Calculated properties

Mg2ZnO3 in P-6m2 | PBE0@PBE | calculated smallest direct gap: 4.990 eV
AlAsO4 in I-4, -3% uniaxial strain along [001] | r2SCAN+D3(BJ) | calculated smallest direct gap: 5.212 eV
Ca1 Mg2 Sb2 in P-3m1, #164 | WC | calculated smallest direct gap: 1.417 eV
Ba1 Ca1 H18 Re2 in P-3m1, #164 | HSE | calculated smallest direct gap: 4.673 eV
PbTiO2S in P4/mmm | optB88-vdW | calculated smallest direct gap: 0.309 eV
Si1 Sn1 in C2/c, #15, (001) in-plane biaxial strain of +1%, no out-of-plane cell relaxation | GGA-PBE (remark: doubtful: the gap is so narrow that the bands may be crossed or inverted) | calculated smallest direct gap: 0.251 eV
Cd2 S1 Se1 in P3m1, #156 | HSE06@PBE | calculated smallest direct gap: 1.554 eV
MgZnO2 in P3m1, +1.6% uniaxial strain along [0001] | PBEsol+D3 | calculated smallest direct gap: 1.433 eV [expt.: MgZnO2 (alloy, P63mc): band gap = 4.5 eV (film)]
Hf1 O6 Sr2 Zr1 in I4/m, #87 | BLYP | calculated smallest direct gap: 3.958 eV
Al1 Ga2 N3 in I-4m2, #119 | TASK | calculated smallest direct gap: 3.712 eV [expt.: Al1 Ga2 N3 (alloy, P63mc): band gap = 4.09 eV (film, photoluminescence peak)]
Mo1 Si6 W2 in C222, #21, (001) in-plane biaxial strain of +3%, no out-of-plane cell relaxation | HSE | calculated smallest direct gap: 0.732 eV
Al8 As7 Sb1 in Pm, #6, -2.4% axial strain in the [010] direction | r²SCAN | calculated smallest direct gap: 1.522 eV
C2 Hg1 O6 Zn1 in R-3, #148 | revPBE | calculated smallest direct gap: 2.868 eV
Ce1 O1 Se1 in F-43m, #216 | r²SCAN | calculated smallest direct gap: 1.178 eV
2H-SnS2, -1.6% (0001) biaxial strain | GW (G0W0 from PBE) | calculated smallest direct gap: 2.693 eV [expt.: unstrained SnS2 (CdI2 type, P-3m1): smallest direct gap = 2.88 eV (single crystal, forbidden direct transitions, optical absorption)]
Ge1 Se4 Sn1, isolated sheet, biaxial in-plane strain ε = +2.4% | LDA | calculated smallest direct gap: 0.426 eV